Computed values

At the DFT-r2SCAN level, Ba2MoSnAs4 (P-1) shows a volume of 28.9 Å³ per atom.
At the DFT-r2SCAN level, BIr5Re4 (P-6m2) shows a volume of 13.6 Å³ per atom.
At the r²SCAN+rVV10 level, GeTa2Te6 (P-1) shows a volume of 29.1 Å³ per atom.
According to DFT-r2SCAN, C7Cr2Ti5 (P-1) has a volume of 9.7 Å³ per atom.
According to DFT-r2SCAN, FeHfMnN3 (Imm2) has a volume of 10.2 Å³ per atom.
At the DFT-r2SCAN level, Ta3CoB4 (Amm2) shows a volume of 10.3 Å³ per atom.
At the r²SCAN+rVV10 level, W3Se5S5 (P1) shows a volume of 21.9 Å³ per atom.
According to DFT-r2SCAN, LiF (P63/mmc) has a volume of 8.0 Å³ per atom. Experiment gives LiF (Fm-3m) a volume of 8.17 Å³/atom (diffraction).
According to DFT-r2SCAN, Co5Pd3 (P4/mmm) has a volume of 12.5 Å³ per atom.
At the r²SCAN+rVV10 level, BeGeTe6W2 (P-1) shows a volume of 27.2 Å³ per atom.
According to DFT-r2SCAN, Hf4Li2N9V3 (C2/m) has a volume of 10.3 Å³ per atom.
At the DFT-r2SCAN level, Ba2Mo2N4Sn (P-1) shows a volume of 23.6 Å³ per atom.
According to DFT-r2SCAN, Bi2O3 (P62) has a volume of 22.2 Å³ per atom. Experiment gives Bi2O3 (P-421c) a volume of 16.91 Å³/atom (diffraction).
At the DFT-r2SCAN level, CSc2 (P-3m1) shows a volume of 18.1 Å³ per atom.
At the r²SCAN+rVV10 level, Bi2O7Ru (P4mm) shows a volume of 17.4 Å³ per atom.
According to DFT-r2SCAN, Y4B (P2/m) has a volume of 27.8 Å³ per atom.